RbMnBr3 (P63/mmc): calculated and measured properties

Density
- experiment: 4 g/cm³ (CsNiCl3 type, X-ray diffraction)
- calculated, PBE: 3.817 g/cm³
- calculated, r2SCAN: 4.01 g/cm³
- calculated, r2SCAN+U: 3.93 g/cm³
- calculated, r2SCAN+rVV10: 4.18 g/cm³
- calculated, r2SCAN+U+rVV10: 4.1 g/cm³

Lattice constant a
- experiment: 7.56 Å (diffraction)
- experiment: 7.462 Å (diffraction)
- calculated, PBE: 7.634 Å

Volume
- experiment: 31.43 Å³/atom (diffraction)
- calculated, r2SCAN: 31.51 Å³/atom
- calculated, r2SCAN+U+rVV10: 30.57 Å³/atom
- calculated, r2SCAN+rVV10: 30.2 Å³/atom
- calculated, PBE: 33.08 Å³/atom
- calculated, PET-OMat-S (machine-learned potential): 33.25 Å³/atom
- calculated, r2SCAN+U: 32.13 Å³/atom

Lattice constant c
- experiment: 6.35 Å (diffraction)
- calculated, PBE: 6.554 Å